Simulation summary

crystal	symmetry	system	theory	remark	result	measured
orthorhombic AlGa₂InSb₄	#39	-	optPBE-vdW	-	formation energy -0.15 eV/atom	-
tetragonal ordered Ba₀.₇₅Ca₀.₂₅S	#139	-	hybrid DFT (HSE06)	-	computed band gap 3.19 eV	-
trigonal VTaSSe₃	#156	-	PBEsol+DMFT	-	largest lasting moment of a d shell in the paramagnet 0.658 μB; largest instantaneous moment of a d shell 1.968 μB; mass enhancement of the quasiparticles 1.473	-
NbSn2S3Se3	R3	at 2 GPa	r2SCAN+rVV10	-	lattice constant a 6.462 Å; lattice constant c 17.24 Å; density 5.301 g/cm³; mean distance to the nearest neighbour 2.525 Å; shortest distance from Nb to its first shell of neighbours 2.367 Å; longest distance from Nb to its first shell of neighbours 2.367 Å	-
monoclinic Ta₂Se₃	#11	biaxially strained by -1.5% in the (001) plane	PET-OMat-S (machine-learned potential)	-	volume 20.2 Å³/atom	-
As4SO7	P-1	on the lattice of P4SO7	rev-vdW-DF2	-	electron effective mass 1.42 m_e	-
triclinic C₆H₁₆O₄P₂	#2	at a pressure of 4 GPa	HSE06+D3	-	volume 7.4 Å³/atom	C6H16O4P2 (P-1) at ambient pressure: volume = 9.21 Å³/atom (294 K, diffraction)
orthorhombic Zn₂Sn₂SeTe₃	#65	-	PET-OMAD-S (machine-learned potential)	-	shear modulus (Hill average) 25.03 GPa; Young's modulus (Hill average) 64.94 GPa; Poisson's ratio (Hill average) 0.297; longitudinal speed of sound in a polycrystal 3.593 km/s; transverse speed of sound in a polycrystal 1.930 km/s; elastic Debye temperature 217.6 K	-
Pt3In	I4/mmm	+2.4% uniaxial strain along [110]	DFT (r2SCAN)	-	volume 16.4 Å³/atom	unstrained Pt3In (Pm-3m): volume = 15.86 Å³/atom (diffraction)
CdAg3	Pnma	-	DFT (r2SCAN)	-	density of states within about 0.4 eV of the Fermi level 0.270 states/eV per atom; energy relative to the Pm-3m structure 8.86 meV/atom	-
cubic CrV₆Ge	#200	-2.4% strain applied along the [001] axis	MACE-MPA-0 (machine-learned potential)	-	energy relative to the unstrained cell 5.212 meV/atom; uniaxial stress, positive in tension -5.446 GPa	-
tetragonal Zr₄CoN₅	#87	-	DFT (PBEsol)	not the ground state	magnetic moment 0.25 μB/atom	-